First-principles data

compound  symmetry  case  experiment  theory  remark  result
omeiite (OsAs2)  Pnnm  structure from r2SCAN relaxation  -  G₀W₀@r2SCAN  -  calculated lowest direct bandgap 1.25 eV
orthorhombic Ca10Ge16B6O51  Pba2  -  -  optB86b-vdW  -  average volume per atom 11.4 A^3/atom
hexagonal W5B21  P63/m  -  -  PBE0  -  E_f -0.23 eV atom⁻¹
monoclinic MoCeO4Cl  Pc  -  volume 15.71 Å³/atom (297 K, diffraction)  r2SCAN+U  -  average volume per atom 15.8 A^3/atom
monoclinic Tl2Te  C2/c  -  formation enthalpy -19.2 kcal/mol (298 K)  optB88-vdW  -  E_f -0.30 eV atom⁻¹
zincblende AlAs  -  structure from r2SCAN relaxation  band gap 2.15 eV (zincblende, 300 K, indirect)  G₀W₀@PBE  -  calculated band gap 2.30 eV
Be2(BO3)(OH)  Pbca  -  volume 8.25 Å³/atom (diffraction)  HSE06  -  average volume per atom 8.3 A^3/atom
wurtzite CdSe  P63mc  -  formation enthalpy -144 kJ/mol (at 298 K, from vapour pressures and emf measurements)  rev-vdW-DF2  -  E_f -0.57 eV atom⁻¹
Mn2Ti Laves phase  -  -  a = 4.831, c = 7.939 Å (MgZn2 type, X-ray diffraction)  revPBE+D3  -  a-axis length 4.672 Å; length of lattice vector c 7.715 Å
green phase CuY2BaO5  -  structure relaxed with r2SCAN+D4  -  HSE06  on the structure from r²SCAN+D4  high-frequency dielectric constant ε∞ 4.19
β-MnB  -  -  formation enthalpy -75.3 kJ/mol (298 K)  r2SCAN0  -  E_f -0.02 eV atom⁻¹
siderite (FeCO3)  R-3c  -  -  rVV10  -  calculated lowest direct bandgap 0.40 eV